DFT results

Within HSE, Sn5PbS4Se2 (space group Amm2) (remark: doubtful: it includes the strain energy of another functional's geometry) is found to have an energy of mixing from Pb3S2Se and Sn3S2Se in the I4/mmm structure of 0.964 meV/atom.
A neutral C interstitial in Nb5C2N3 (space group Cm) (30-atom cell) was studied in r²SCAN, where its density of states within about 0.4 eV of the Fermi level equals 0.261 states/eV per atom.
Within r2SCAN+D3(BJ), Al incorporated on the As sublattice in lautite (CuAsS) (1 in 8) (remark: doubtful: it includes the strain energy of another functional's geometry) is found to have a substitution energy of -0.50 eV.
Within GGA-PBE, O incorporated on the N sublattice (site 4 of 4) in scandium aluminum nitride ScAl5N6 (space group R3) (1 in 12) (remark: doubtful: the moment doesn't fit the electron count, so bands are partly filled on this k-mesh) is found to have a computed widest gap near the Fermi level of 2.862 eV and a computed gap between filled and empty levels of 0.000 eV.
Within GGA-PBE, TaSiC2 (space group P6_3mc) is found to have a density of states within about 0.4 eV of the Fermi level of 0.345 states/eV per atom.
A freestanding sheet of Sb2S3 (antimony trisulfide) (space group Pnma) (2 layers) was studied in r²SCAN, where its ionization energy equals 5.51 eV.
Within GGA-PBEsol, a neutral Ta-site vacancy in hafnium tantalum niobium carbide HfTa2NbC4 (space group C2/m) (32-atom cell, from the pure elements) is found to have a defect formation energy of 5.45 eV.
Within LDA, H2MnO2 (space group C2/m) is found to have a computed widest gap near the Fermi level of 0.826 eV and a computed gap between filled and empty levels of 0.826 eV.
the Pd2SiGe(001) surface (space group P2_1) (16.1 Å film) was studied in r²SCAN, where its work function equals 4.72 eV.
Rb2S (space group Pnma) was studied in PBE0@PBE, where its computed smallest direct gap equals 3.838 eV.
Within r²SCAN, trirutile iron tellurate (remark: not the ground state) is found to have a density of states within about 0.4 eV of the Fermi level of 0.287 states/eV per atom, a spin polarisation near the Fermi level of 22.99 % and a largest spin moment on one atom of 3.615 μB. Experiment gives it an ordered moment of 4.35 μB (for Fe, 3 K, neutron powder diffraction).
A sheet of SnHfO3 (space group R-3) (2 layers) was studied in rev-vdW-DF2, where its ionization energy equals 5.21 eV.
Within GGA-PBEsol, a neutral Se-site vacancy in hexagonal zinc selenide (under +2% of biaxial strain in the (0001) plane, 36-atom cell, Se-rich) (remark: doubtful: it includes the strain energy of another functional's geometry) is found to have a defect formation energy of 3.75 eV.
Within PET-OMAD-S (machine-learned potential), a neutral Ge-on-Te antisite in α-GeTe (space group R3m) (under -1.5% of biaxial strain in the (0001) plane, 32-atom cell, Ge-rich) is found to have a defect formation energy of 0.85 eV.
Neutral Ta on the Mo site in tantalum molybdenum nitride TaMoN2 (space group P-6m2) (36-atom cell) was studied in GGA-PBEsol, where its density of states within about 0.4 eV of the Fermi level equals 0.399 states/eV per atom.
The (001) surface of Ni (space group Fm-3m) (8.8 Å film) was studied in GGA-PBEsol, where its work function equals 5.03 eV. As measured, it has a work function of 5.22 eV ((001) face).
Within LDA, SnSSe (space group C2/m) is found to have a volume of 23.2 Å³/atom.
Sn2GeSi (space group P3m1) was studied in GGA-PBEsol (remark: without LO-TO splitting), where its top optical phonon equals 324 cm-1.
Within PBEsol+U, the BaSrTiSnO6(100) surface (space group I-4) (11.3 Å film) is found to have an electron affinity of 3.45 eV.
Within MS2, B incorporated on the C sublattice (next to 1 Si and 3 Ti) in TiSiC2 (space group R3m) (1 in 14) (remark: doubtful) is found to have a net spin moment of the cell of 1 μB.
Neutral K on the In site in potassium indium telluride KInTe2 (space group I4/mcm) (32-atom cell) was studied in GGA-PBEsol (remark: doubtful), where its net spin moment of the cell equals 0.186 μB and its largest spin moment on one atom equals 0.015 μB.
Neutral Li on the Ag site in Li-Ag-In compound Li2AgIn2 (space group R3m) (35-atom cell, from the pure elements) was studied in PBE+D3 (remark: doubtful: it includes the strain energy of another functional's geometry), where its defect formation energy equals -0.42 eV.
A neutral Br vacancy in a sheet of CaBr2 (36-atom cell) was studied in GGA-PBE (remark: doubtful), where its ionization energy equals 4.05 eV.
Within r²SCAN, the (10-10) surface of MgYTl (space group P-62m) (13.1 Å film) is found to have a computed band gap of 0.00 eV.
the alpha-cristobalite germanium dioxide(001) surface (space group P4_12_12) (7.3 Å film) was studied in GGA-PBE, where its mean distance to the nearest neighbour equals 1.743 Å, its distance between the film's outermost nuclei equals 6.880 Å and its shortest distance between two atoms equals 1.661 Å.
the Sb2SeTe2(010) surface (space group C2/m) (6.3 Å film) was studied in GGA-PBEsol, where its ionization energy equals 4.59 eV.
LaIrNiAs2 (space group P4/nmm) was studied in GGA-PBE, where its volume equals 18.4 Å³/atom.
Within GGA-PBEsol, Co4GeSi3 (space group Amm2) is found to have a net moment of 0.20 μB/atom.
Within GGA-PBEsol, the Ge4SSeTe2(010) surface (space group Cm) (6.0 Å film) is found to have an ionization energy of 4.82 eV.
Within PET-OMat-S (machine-learned potential), In3Al2GaAs3Sb3 (space group P31m) is found to have a shear modulus (Hill average) of 21.75 GPa, a Young's modulus (Hill average) of 56.09 GPa, a highest zone-centre vibration of the computed cell of 279.5 cm⁻¹ and an energy of mixing from InGaAsSb and InAlAsSb in the P3m1 structure of 0.616 meV/atom.
the gallium indium nitride Ga2InN3 (space group P2_1/m) was studied in LDA (remark: doubtful), where its density of states within about 0.4 eV of the Fermi level equals 0.014 states/eV per atom.
Within SCAN, Ti2C (dititanium carbide) (space group I4_1/amd) is found to have a computed band gap of 0.00 eV.